Calculated properties

Formula & Space group & Case & measured & Functional & Remark & Result \\
\hline
NbMn & - & (010) film, about 11 Å thick ({110} on the underlying cubic axes), with Fe for the outermost Mn & - & DFT (LDA) & - & magnetization M 0.39 Bohr magnetons per atom \\
(110)-oriented Ca$_8$SrBa surface & P4/m, No. 83 & film 12.4 angstroms in thickness & - & PET-OMAD-S (machine-learned potential) & - & specific surface energy 0.49 J/m^2 \\
chalcopyrite InCuSe$_2$ & - & - & volume = 24.29 Å³/atom (diffraction) & DFT (PBE) & - & V/N 25.4 Å3/atom \\
AlGaAs$_2$ & P3m1, No. 156 & lead incorporated on the gallium sublattice (site 2 of 3), 1 out of 9 & - & optB88-vdW & doubtful & net spin magnetisation per cell 0.217 μB; maximum local spin moment 0.035 μB \\
(11$\bar{2}$0)-oriented SnPdNiAu surface & P3m1, No. 156 & film 8.0 angstroms in thickness & - & DFT (PBEsol) & - & specific surface energy 1.19 J/m^2 \\
(010)-oriented AlGaInP$_3$ surface & Cm, No. 8 & film 5.9 angstroms in thickness & - & HSE06@PBE & - & ionisation energy 5.93 eV \\
Li$_2$Te & - & (111) film, ≈11 Å thick, Li → Na substitution at the outermost Li sites & - & PW91+U & - & electron affinity (EA) 1.13 eV \\
GaAs & - & bismuth incorporated on the arsenic sublattice, 1 out of 16 & - & PET-OMat-S+D3(BJ) (machine-learned potential) & - & substitution energy 1.15 eV \\
(010)-oriented In$_2$YN$_3$ surface & Immm, No. 71 & film 4.8 angstroms in thickness & - & PBE+rVV10L & - & electron affinity (EA) 3.59 eV \\
Sn2S3Te & P3m1 & neutral S vacancy (site 2 of 3), 24-atom cell & - & PBE+D3(BJ) & - & average displacement of first-nearest-neighbor atoms away from the defect site 0.025 Å; maximum host-atom displacement Δr$_{max}$ 0.647 Å \\
(100)-oriented SiGeO$_4$ surface & Cmmm, No. 65 & film 9.2 angstroms in thickness & - & DFT (PBE) & - & electron affinity (EA) 5.46 eV \\
VSe$_2$ & - & titanium incorporated on the vanadium sublattice in a sheet, +1.6% in-plane biaxial strain, 1 in 12 substituted & - & MACE-MPA-0 (machine-learned potential) & not the ground state & substitution energy -1.18 eV \\
BiPO4 & Cmcm & (100) surface, 10.5 Å film & - & DFT (r2SCAN) & - & ionisation energy 7.64 eV \\
Sn$_2$Li$_7$ & Cmmm, No. 65 & - & formation enthalpy = -366.3 kJ/mol (powder, 298 K) & PET-MAD-S 1.6 (machine-learned potential) & - & E$_{form}$ -0.42 eV atom⁻¹ \\
(100)-oriented Nb$_4$CN$_2$ surface & I$\bar{4}$m2, No. 119 & film 10.9 angstroms in thickness & - & DFT (PBEsol) & - & specific surface energy 1.84 J/m^2 \\
PdTa2Se5 & Cmcm & - & - & PET-OMat-S (machine-learned potential) & doubtful: it includes the strain energy of another functional's geometry & E$_{form}$ -0.68 eV atom⁻¹ \\
rhombohedral AlGaIn2O6 & No. 146 & neutral indium monovacancy (site 1 of 2), 40-atom supercell & - & PBE+D4 & - & net spin magnetisation per cell 3 μB; maximum local spin moment 0.540 μB \\
Bi$_6$Te$_6$SeS$_2$ & - & sheet & - & hybrid DFT (HSE06) & doubtful: it includes the strain energy of another functional's geometry & ΔE$_{mix}$ vs. isostructural 2D Bi$_2$Te$_2$Se and 2D Bi$_2$Te$_2$S 2.314 meV per atom \\
Al$_4$P$_3$Sb & P1, No. 1 & - & - & DFT (r2SCAN) & - & calculated largest energy gap near the Fermi level 0.983 eV; calculated E$_{gap}$ (HOMO-LUMO) 0.983 eV \\
W2Se3Te & C2/m & sheet, 1 layer & - & r²SCAN+D3(BJ) & - & m$_h$* (harmonic average over directions) 0.439 m₀ \\
PtZrS$_2$Se$_2$ & P3m1, No. 156 & - & - & r²SCAN+rVV10 & - & density of states within about 0.4 eV of the Fermi energy 0.078 states/eV per atom \\
Al2B3As4P & Cm & - & - & DFT (PBEsol) & - & V/N 16.5 Å3/atom \\
2H-MoSSe & - & iodine incorporated on the selenium sublattice, +1.5% equibiaxial strain parallel to (0001), I doping level 25% & - & PBE+D3(BJ) & - & cell length a 3.260 Å; unit cell dimension c 12.58 Å; avg. dopant–NN distance (3 neighbors) 2.834 Å; relative change in mean atomic volume 2.219 % \\
(110)-oriented InSc$_2$N$_3$ surface & I4/mmm, No. 139 & film 6.7 angstroms in thickness & - & DFT (r2SCAN) & - & electron affinity (EA) 2.38 eV \\